## chalcopyrite AgGaS2 in I-42d
DFT (r2SCAN) results
rigidity modulus μ of the isotropic aggregate: 19.9 GPa
polycrystalline Young's modulus E: 54.3 GPa
isotropic Poisson's ratio: 0.367
elastic tensor component C11: 88.9 GPa
elastic tensor component C12: 60.3 GPa
elastic tensor component C13: 59.1 GPa
experiment: shear modulus = 19 GPa, Young's modulus = 52 GPa, Poisson's ratio = 0.37, C11 = 86.5 GPa (chalcopyrite), C12 = 56 GPa (average of published measurements), C13 = 59.2 GPa (tetragonal, single crystal, 298 K)